{"compound": "tetragonal HfGeO4", "space_group": "#115", "method": "SevenNet-0 (machine-learned potential)", "volume [Å³ per atom]": 10.9, "observed": "HfGeO4 (I41/a): volume 10.34 Å³/atom (diffraction)"}
{"compound": "monoclinic ZrVMoSi6", "space_group": "#3", "method": "MACE-MPA-0 (machine-learned potential)", "volume [Å³ per atom]": 14.2}
{"compound": "triclinic Ge3Se2S4", "space_group": "#2", "method": "PBE+D3(BJ)", "volume [Å³ per atom]": 20.3}
{"compound": "PdAs2", "space_group": "Pa-3", "method": "r2SCAN", "volume [Å³ per atom]": 18.2, "observed": "volume 17.87 Å³/atom (diffraction)"}
{"compound": "tetragonal Ba2SrHf3O9", "space_group": "#123", "method": "MACE-MPA-0 (machine-learned potential)", "volume [Å³ per atom]": 14.6}
{"compound": "InGaPAs", "space_group": "R3m", "system": "-1.5% uniaxial strain along [11-20]", "method": "MACE-MPA-0 (machine-learned potential)", "volume [Å³ per atom]": 25.1}
{"compound": "zinc blende SiGe", "space_group": "#216", "system": "at 2 GPa", "method": "PBEsol", "volume [Å³ per atom]": 21.0}
{"compound": "monoclinic HfTaO4", "space_group": "#14", "method": "SevenNet-0 (machine-learned potential)", "volume [Å³ per atom]": 12.4}
{"compound": "Ti6GaSb", "space_group": "P-6m2", "system": "at 2.5 GPa", "method": "PBE", "volume [Å³ per atom]": 16.8}
{"compound": "L12 PdCu3", "space_group": "Pm-3m", "method": "EAM (force field)", "volume [Å³ per atom]": 12.7, "observed": "volume 12.56 Å³/atom (diffraction)"}
{"compound": "trigonal Ga6Al2TeSe7", "space_group": "#156", "system": "at 8 GPa", "method": "r2SCAN+D3(BJ)", "volume [Å³ per atom]": 21.7}
{"compound": "MgMnOS", "space_group": "Cm", "system": "+1.2% uniaxial strain along [100]", "method": "CHGNet 0.3.0 (machine-learned potential)", "volume [Å³ per atom]": 14.4}
{"compound": "hexagonal WMoS2Se2", "space_group": "#187", "system": "at 8 GPa", "method": "GFN1-xTB (tight binding)", "volume [Å³ per atom]": 16.4}
{"compound": "orthorhombic W5Mo", "space_group": "#65", "system": "uniaxial [100] strain of -3%", "method": "EAM (force field)", "volume [Å³ per atom]": 15.6}
{"compound": "monoclinic In2GaN3", "space_group": "#9", "method": "GFN1-xTB (tight binding)", "volume [Å³ per atom]": 15.6}
{"compound": "AgLiSb2Br12", "space_group": "R-3m", "system": "at 5 GPa", "method": "PBEsol", "volume [Å³ per atom]": 32.1}